1. CdHg3Te4 in R3m: DFT-r2SCAN (remark: doubtful) κl,avg (300 K) 1.022 W/(m·K), lattice thermal conductivity κL along c at 300 K 0.796 W/(m·K), orientation-averaged phonon thermal conductivity at 300 K for isotopically pure material 1.026 W/(m·K)
2. tetragonal tristrontium aluminate in I4/mmm, under biaxial strain of +1.6% in the (001) plane: DFT-r2SCAN lowest zone-center optical phonon frequency (negative if imaginary) 92.08 1/cm, κl,avg (300 K) 7.069 W/(m·K), κL (⊥ c, 300 K) 7.749 W/(m·K), lattice thermal conductivity κL along c at 300 K 5.708 W/(m·K), orientation-averaged phonon thermal conductivity at 300 K for isotopically pure material 7.086 W/(m·K)
3. tetragonal VSn3 in I4/mmm: DFT (LDA) magnetization M 0.7 μB/atom
4. tetragonal ordered Ba0.5Ca0.5 in P4/mmm: MACE-MPA-0 (machine-learned potential) average volume per atom 51 Å3/atom
5. cubic ScNiSn in F-43m: PET-OMAD-S (machine-learned potential) average volume per atom 19 Å3/atom [experiment: ScNiSn (Pnma): volume = 18.03 Å³/atom (diffraction)]
6. rhombohedral Zr2CrFe3 in R-3m: DFT-PBEsol (remark: not the ground state) magnetization M 0.3 μB/atom
7. tetragonal LaCoP in I41md, under biaxial strain of -1.6% in the (001) plane: DFT-HSE06 computed electronic band gap 0.0 eV
8. trigonal ZrSn3SSe7 in P3m1: r²SCAN+D3(BJ) ΔHf -0.7 eV/atom
9. ZrTi3Zn4 in P4mm: PET-MAD-S 1.6 (machine-learned potential) elastic modulus C44 70.70 GPa, Poisson's ratio (Hill) 0.275, polycrystalline P-wave velocity 4.973 km s⁻¹, shear sound speed (polycrystalline) 2.769 km s⁻¹, θD from elastic constants 361.8 K
10. tetragonal TiNbMoGe in P4mm: DFT-r2SCAN ΔHf -0.4 eV/atom
11. HfZnIn2 in P4/mmm: WC DOS within ~0.2 eV of EF 0.340 states/eV per atom, G_Hill 53.44 GPa, Hill-averaged Young's modulus 136.1 GPa, elastic modulus C11 166.7 GPa, elastic modulus C12 67.33 GPa, elastic modulus C13 67.93 GPa
12. tetragonal CoPt8 in I4/mmm, under biaxial strain of +1.5% in the (001) plane: DFT (LDA) magnetization M 0.4 μB/atom
13. tetragonal MgTiPt2 in P4/mmm: DFT-r2SCAN (remark: doubtful) mean carrier speed at the Fermi energy 5.520 10⁵ m/s
14. cubic HfNiCuIn in F-43m, under biaxial strain of -2% in the (001) plane: HISS+SOC computed electronic band gap 0.0 eV
15. anti-CdI2-type dititanium oxide: MS-B86bl DOS within ~0.2 eV of EF 0.334 states/eV per atom, mean carrier speed at the Fermi energy 4.223 10⁵ m/s
16. CaMg2PAs in P3m1: DFT-PBEsol static dielectric constant κ 15
17. monoclinic Ti2Co2NiAl in P2/m: LDA (VWN) DOS within ~0.4 eV of EF 0.885 states/eV per atom
18. monoclinic MnReIr10 in C2/m: revTPSS magnetization M 0.2 μB/atom
19. cubic In4SbN3 in P-43m: DFT-HSE06 (remark: doubtful: it includes the strain energy of another functional's geometry) ΔHf 0.3 eV/atom
20. orthorhombic BiN2F5 in Immm: TASK (remark: doubtful) directionally averaged hole effective mass (harmonic mean) 9.156 m₀
21. BaSc2As2 in I4/mmm: DFT-HSE06 elastic modulus C33 72.80 GPa, elastic modulus C44 15.11 GPa, Poisson's ratio (Hill) 0.279, polycrystalline P-wave velocity 3.991 km s⁻¹, shear sound speed (polycrystalline) 2.208 km s⁻¹, θD from elastic constants 244.1 K
22. ScNbC2 in R-3m, on the lattice of TiNbC2: DFT-HSE06 DOS within ~0.2 eV of EF 0.104 states/eV per atom
23. monoclinic Li6YLuAs4 in C2/m, ε_biax = +3% in the (100) plane, all other strains zero: DFT-HSE06 mean NN distance 2.667 Å, minimum distance from As to its nearest neighbors 2.576 Å, maximum first-shell As–neighbour separation r_max 3.066 Å
24. CsZnCdBO3Cl2 in R3: DFT (LDA) polycrystalline P-wave velocity 3.708 km s⁻¹, shear sound speed (polycrystalline) 1.714 km s⁻¹, θD from elastic constants 200.9 K
25. trigonal BaRh2O6 in P-31m: MACE-MPA-0 (machine-learned potential) average volume per atom 16 Å3/atom
26. rhombohedral Hf2ZrCN in R3m: optB86b-vdW computed electronic band gap 0.0 eV
27. cubic CsK3AuCl3 in Pm-3m, under biaxial strain of -1.5% in the (111) plane: DFT-PBEsol lowest zone-center optical phonon frequency (negative if imaginary) 22.57 1/cm, average ε∞ 2.761, static refractive index n(0) averaged over directions 1.662, birefringence (ne − no) 0.003
28. orthorhombic HfTi2N2 in Immm: PET-OMat-S (machine-learned potential) ΔHf -1.6 eV/atom
29. tetragonal TaMoVCrC2 in P4mm, +2% axial strain in the [110] direction: LDA+SOC computed electronic band gap 0.0 eV
30. rhombohedral ordered ZnSe0.5Te0.5 in R3m: DFT-PBEsol computed direct band gap 0.386 eV [experiment: ZnSe0.5Te0.5 (alloy, F-43m): band gap = 2.12 eV]
31. ZrHf2Se4Te2 in P3m1: HSE06+D3(BJ) average volume per atom 25 Å3/atom
32. monoclinic Mg2NbN3 in C2/c: rev-vdW-DF2 (remark: doubtful: it includes the strain energy of another functional's geometry) ΔHf -1.2 eV/atom